Simulation summary

* PaRhP (P63/mmc): r2SCAN+rVV10 volume 18.2 Å³/atom
* GaAl2P3 (#115): r2SCANh volume 20.4 Å³/atom
* AgGaCl5 (#12): r2SCAN+rVV10 volume 26.5 Å³/atom
* Ag2BaGeSe4 (#23): HSE06 volume 27.4 Å³/atom; vs experiment: volume = 26.44 Å³/atom (diffraction)
* Na2Pb2Se3 (#15): r2SCAN+rVV10 volume 29.7 Å³/atom
* Cs2AgCoBr6 (I4/mmm): r2SCAN+rVV10 volume 29.8 Å³/atom
* Mn5SiB2 (#140): r2SCAN volume 10.1 Å³/atom
* LiAlSeBr2 (#20): r2SCAN volume 27.8 Å³/atom
* cesium monoantimonide (#14): r2SCAN+rVV10 volume 45.9 Å³/atom; vs experiment: CsSb (P212121): volume = 46.16 Å³/atom (diffraction)
* Sr3NiRu2O9 (#15): r2SCAN volume 12.0 Å³/atom
* Cd (P-3m1): r2SCAN volume 22.2 Å³/atom; vs experiment: Cd (P63/mmc): volume = 21.59 Å³/atom (diffraction)
* I3Cl (P-1): r2SCAN+D4 volume 39.7 Å³/atom
* LiYO2 (#62): PBEsol volume 12.2 Å³/atom; vs experiment: LiYO2 (P21/c): volume = 12.87 Å³/atom (diffraction)
* A-type Y2O3 (P-3m1): r2SCAN+rVV10 volume 13.4 Å³/atom; vs experiment: Y2O3 (Ia-3): volume = 14.87 Å³/atom (diffraction)
* chromic oxide (#19): r2SCAN+U volume 9.4 Å³/atom; vs experiment: Cr2O3 (R-3c): volume = 9.64 Å³/atom (298 K, diffraction)
* SrSiP2 (#122): r2SCANh volume 22.9 Å³/atom